At the PET-OMAD-S (machine-learned potential) level, strontiofluorite (strontium difluoride) ((110) in-plane biaxial strain of +1.5%, no out-of-plane cell relaxation) shows a strain energy per atom of 3.647 meV/atom and a mean biaxial stress (tension positive) of 2.322 GPa. According to DFT (r2SCAN), merenskyite (palladium ditelluride) (under uniaxial strain of -1.5% in the [11-20] direction) has a N(E) within ~0.2 eV of EF of 0.456 states/eV per atom, an average electron speed at the Fermi level of 6.537 10⁵ m/s, an intraband plasma frequency ωp (isotropic average) of 5.288 eV, a bulk resistivity × MFP, directional mean of 14.18 10⁻¹⁶ Ω m², a strain energy per atom of 1.442 meV/atom and a stress along the uniaxial loading direction (positive for tension) of -1.240 GPa. When unstrained PdTe2 (P-3m1) is measured, the plasma energy is 4.5 eV (in the basal plane, 10 K, infrared reflectivity). At the GW (G₀W₀@PBE) level, B4 zinc monoxide (+1% biaxial strain parallel to (0001)) shows a theoretical bandgap of 1.90 eV. As measured, unstrained ZnO (P63mc) has a band gap of 3.3 eV (298 K). According to DFT (LDA), cubic perovskite potassium zinc trifluoride (remark: without LO-TO splitting) has a highest optical phonon frequency at Γ of 467 cm-1. Experiment gives KZnF3 (Pm-3m) a highest zone-centre phonon of 408.1 cm⁻¹ (single crystal, infrared reflectivity at room temperature).